SnCdSeTe (space group Pmm2) by PET-MAD-S 1.6 (machine-learned potential) -> mean atomic volume 29.6 Å^3/atom
Al3Zn (space group Pm-3m) by PBE -> mean atomic volume 16.2 Å^3/atom
CoIr2Si6 (space group I4/mmm) by PBE -> mean atomic volume 14.7 Å^3/atom
zinc-blende HfC (space group F-43m) by SCAN -> mean atomic volume 15.7 Å^3/atom
NaCl-type LaAs by PBE -> mean atomic volume 29.7 Å^3/atom [expt.: volume = 29.09 Å³/atom (diffraction)]
half-Heusler ScNiSb by MACE-MPA-0 (machine-learned potential) -> mean atomic volume 19.0 Å^3/atom
SnSi4C5 (space group R3m), -1.5% biaxial strain in the (0001) plane by LAK -> mean atomic volume 11.3 Å^3/atom
SrFeCO2 (space group P4/mmm), -2.4% biaxial strain in the (100) plane by PBEsol -> mean atomic volume 11.2 Å^3/atom
ScCl3 (space group R-3), +3% biaxial strain in the (0001) plane by LDA -> mean atomic volume 24.5 Å^3/atom [expt.: unstrained ScCl3 (R-3): volume = 26.11 Å³/atom (293 K, diffraction)]
zinc-blende GaN (space group F-43m) by PBE+D3 -> mean atomic volume 11.7 Å^3/atom [expt.: GaN (P63mc): volume = 11.52 Å³/atom (diffraction)]
inverse perovskite Ba3PbO, -1.6% biaxial strain in the (001) plane by MACE-MPA-0 (machine-learned potential) -> mean atomic volume 33.2 Å^3/atom [expt.: unstrained Ba3PbO (Pm-3m): volume = 32.54 Å³/atom (diffraction)]
Ta3MnS6 (space group P63/mcm) by PBE -> mean atomic volume 16.6 Å^3/atom
NbAs (space group I41md) by WC -> mean atomic volume 17.3 Å^3/atom [expt.: volume = 17.39 Å³/atom (diffraction)]
KBiTi2O6 (space group P4/mmm), at 5 GPa by PBEsol -> mean atomic volume 11.5 Å^3/atom
BaSrHfZrO6 (space group Pmmm), +0.5% uniaxial strain along [001] by PET-OMat-S+D3(BJ) (machine-learned potential) -> mean atomic volume 14.5 Å^3/atom
CdHgZn2S4 (space group P3m1), +3% biaxial strain in the (0001) plane by PET-OMAD-S (machine-learned potential) -> mean atomic volume 22.8 Å^3/atom
Nb8Al2C3N3 (space group P-3m1), +2.25% uniaxial strain along [0001] by PBE -> mean atomic volume 13.0 Å^3/atom
L1₂-ordered Pt3Ag, +1.5% biaxial strain in the (110) plane by PBEsol -> mean atomic volume 15.5 Å^3/atom [expt.: unstrained Pt3Ag (Pm-3m): volume = 14.83 Å³/atom (diffraction)]
InGa3Sb3As (space group P3m1) by PBE -> mean atomic volume 30.0 Å^3/atom
Hf3Zr2C5 (space group R-3m), +2% uniaxial strain along [0001] by PBE -> mean atomic volume 12.7 Å^3/atom
CuPt-ordered GaAlAs2, -0.75% uniaxial strain along [0001] by PET-OMat-S+D3(BJ) (machine-learned potential) -> mean atomic volume 22.8 Å^3/atom
V2CGe (space group P63/mmc) by r2SCAN -> mean atomic volume 11.7 Å^3/atom
Ba2Pd7Hg3O14 (space group C2/m), +2.4% uniaxial strain along [001] by PBE -> mean atomic volume 14.6 Å^3/atom [expt.: unstrained Ba2Pd7Hg3O14 (C2/m): volume = 13.79 Å³/atom (diffraction)]
Pd3In3Sn2 (space group R3m) by PBE -> mean atomic volume 22.7 Å^3/atom
SbBr3 (space group C2/m) by PBE+D3(BJ) -> mean atomic volume 34.0 Å^3/atom [expt.: SbBr3 (P212121): volume = 34.39 Å³/atom (diffraction)]
LiCuIn2Se4 (space group I-4) by PET-OMAD-S (machine-learned potential) -> mean atomic volume 24.8 Å^3/atom
ZnSnO2 (space group P4mm) by LDA -> mean atomic volume 16.1 Å^3/atom
In2AlN3 (space group Cmc21), -1% uniaxial strain along [010] by RPBE -> mean atomic volume 14.3 Å^3/atom
cubic CsGeI3 (space group Pm-3m) by WC -> mean atomic volume 40.7 Å^3/atom [expt.: CsGeI3 (R3m): volume = 42.79 Å³/atom (293 K, diffraction)]
MgZn3O4 (space group R3m), -2% uniaxial strain along [1-100] by PBEsol -> mean atomic volume 11.8 Å^3/atom
SrZrO2Se (space group P4/mmm) by LDA -> mean atomic volume 18.1 Å^3/atom
MgHfY2 (space group Pmm2), at 8 GPa by PBEsol -> mean atomic volume 22.9 Å^3/atom